DFT (LDA) gives a (010)-oriented surface of PdBiSb (P-1) (10.9 Å film) a computed E_g of 0.00 eV. r2SCAN+rVV10 gives a (001)-oriented surface of CoNiGeSi (P21) (13.6 Å film) a computed E_g of 0.00 eV. PBE+D3(BJ) gives InGaSSe (R3m) a computed E_g of 0.73 eV. As measured, bulk CuGaO2 (Pna21) has a band gap of 1.47 eV (powder, diffuse reflectance absorption edge). hybrid DFT (HSE06) predicts that a (100)-oriented surface of CuGaO2 (Pna21) (13.3 Å film) has a computed E_g of 1.03 eV. rev-vdW-DF2 predicts that a sheet of NbSnSe2Te2 (P2/m) (2 layers) has a computed E_g of 0.00 eV. HSE06@PBE predicts that rock-salt MgS has a computed E_g of 3.82 eV. DFT (LDA) gives a sheet of WMoO4 (Cm) (2 layers) a computed E_g of 0.94 eV. In experiments on bulk CaS (NaCl structure, Fm-3m), the band gap is 4.43 eV (2 K, indirect, X-Gamma). DFT (r2SCAN) predicts that a (001)-oriented surface of B1 CaS (8.5 Å film) has a computed E_g of 2.93 eV. DFT (PBE) predicts that a (11-20)-oriented surface of Cs2PdC2 (P-3m1) (5.7 Å film) has a computed E_g of 0.85 eV. When bulk Cu0.75Ni0.25 (alloy, Fm-3m) is measured, the band gap is 0 eV (metallic, no gap). DFT (r2SCAN) predicts that a (11-20)-oriented surface of NiCu3 (R-3m) (7.5 Å film) has a computed E_g of 0.00 eV. As measured, InAs0.50Sb0.50 (alloy, zinc blende, F-43m) has a band gap of 0.11 eV (film, 5 K, magneto-infrared transmission). RPBE predicts that the (11-20) surface of CuPt-ordered In2SbAs (R3m) (6.8 Å film) has a computed E_g of 0.48 eV. When SrHfO3 (Pnma) is measured, the band gap is 6.1 eV (film, spectroscopic ellipsometry). hybrid DFT (HSE06) predicts that orthorhombic perovskite SrHfO3 (Pnma) has a computed E_g of 5.84 eV.